Calculations on ZrMoSe3Te (space group P3m1) (-1.6% biaxial strain in the (0001) plane) with optB88-vdW yield a density of states N(E) averaged over approximately EF ± 0.2 eV of 0.456 states/eV per atom, an energy relative to the unstrained structure of 5.131 meV/atom and a mean in-plane stress σ∥ (positive = tensile) of -1.865 GPa.
Calculations on CoNiSi2 (space group P21) (+3% uniaxial strain along [001]) with DFT (PBEsol) yield a density of states N(E) averaged over approximately EF ± 0.2 eV of 0.407 states/eV per atom.
Calculations on HfC (space group Fm-3m) (on the lattice of HfN) with DFT (PBE) yield a density of states N(E) averaged over approximately EF ± 0.2 eV of 0.139 states/eV per atom, a Voigt–Reuss–Hill shear modulus of 215.4 GPa, a Young's modulus (Voigt–Reuss–Hill average) of 527.6 GPa, a second-order elastic constant C11 of 688.2 GPa, a second-order elastic constant C12 of 135.2 GPa and a second-order elastic constant C44 of 182.1 GPa. In experiments on unstrained HfC (B1 NaCl, Fm-3m), the shear modulus is 193 GPa, the C11 is 500 GPa (298 K) and the C12 is 114 GPa (298 K). In experiments on unstrained HfC (Fm-3m), the Young's modulus is 424.4 GPa (298 K, density 11.94 g/cm3) and the C44 is 180 GPa.
Calculations on rhombohedral Bi (space group R-3m) (+3% shear strain between [1-100] and [0001]) with DFT-LDA (remark: doubtful: the k-mesh, or the interpolation on it, may be too coarse) yield a density of states N(E) averaged over approximately EF ± 0.2 eV of 0.066 states/eV per atom.